formula & symmetry & system & functional & average volume per atom [Å^3/atom] & experimental value \\
\hline
SrLa3SbSe4 & Pnma & - & DFT-r2SCAN & 31 & - \\
vanadium monoselenide & P6_3/mmc & - & HSE06+D3 & 18 & volume 16.59 Å³/atom (diffraction) \\
W3Ru3Cd & P-6m2 & - & DFT-r2SCAN & 16 & - \\
InSnSiSb & Pc & - & r²SCAN+rVV10 & 31 & - \\
Nb6Si & R-3m & - & DFT-r2SCAN & 17 & - \\
Ag3RhHfO5 & C2/m & - & DFT-r2SCAN & 14 & - \\
Ga2GeSb & Pm & - & r²SCAN+rVV10 & 25 & - \\
Sn3Te2S10 & C2/m & - & r²SCAN+rVV10 & 24 & - \\
Sc2Ge5 & Cmmm & - & DFT-r2SCAN & 21 & - \\
Sc2Ir4PtAlB2 & P4/mbm & - & DFT-r2SCAN & 13 & - \\
Ba3LaNb3O12 & P-1 & - & DFT-r2SCAN & 14 & - \\
Cu3HfO5 & P2_1 & - & DFT-r2SCAN & 11 & - \\
MgWAg2 & P4/nmm & - & DFT-r2SCAN & 17 & - \\
CaAg4O3 & R-3m & - & DFT-r2SCAN & 14 & - \\
ZnCoO2 & Pmn2_1 & - & r²SCAN+U & 12 & - \\
Zr3P4S10 & C2/m & without spin polarization & r²SCAN+rVV10 & 24 & - \\